EAM (force field) run on NiPt9Ta2 (space group #123) (remark: without LO-TO splitting) finished: top optical phonon = 188 cm-1
r²SCAN run on Ag5Zn3 (space group #10) finished: density = 9.534 g/cm³, mean distance to the nearest neighbour = 2.690 Å, lattice constant a = 6.974 Å, lattice constant b = 2.946 Å, lattice constant c = 7.031 Å, β of the conventional cell = 117.5 °
r2SCAN+D3(BJ) run on C5H5Br5 (space group P21/c), at 4 GPa finished: lattice constant a = 9.952 Å, lattice constant b = 7.910 Å, lattice constant c = 10.57 Å, density = 3.773 g/cm³, mean distance to the nearest neighbour = 1.372 Å, shortest distance from C to its first shell of neighbours = 1.082 Å; vs experimental value: C5H5Br5 (P21/c): a = 10.635, b = 8.46, c = 11.203 Å (single crystal, 150 K, single-crystal X-ray diffraction, on the paper's own axes)
r²SCAN run on Ba2N4PV (space group #99) finished: volume = 15 Å³/atom
PBEsol run on YLuSn (space group P4/nmm) finished: density of states within about 0.2 eV of the Fermi level = 0.775 states/eV per atom
PET-OMat-S (machine-learned potential) run on Al3Hf3PdRh2 (space group #189) finished: lowest optical phonon at the zone centre (negative if imaginary) = 86.55 cm⁻¹
PBEsol run on MnB2 (space group P6/mmm) finished: lattice constant a = 2.991 Å, lattice constant c = 2.896 Å, density = 5.667 g/cm³, mean distance to the nearest neighbour = 1.902 Å; vs experimental value: a = 3.009, c = 3.039 Å, density 5.3 g/cm³ (hexagonal, 298 K)
rMS-RPBEl run on Fe3Ga4Mn (space group #123) finished: net moment = 0.5 μB/atom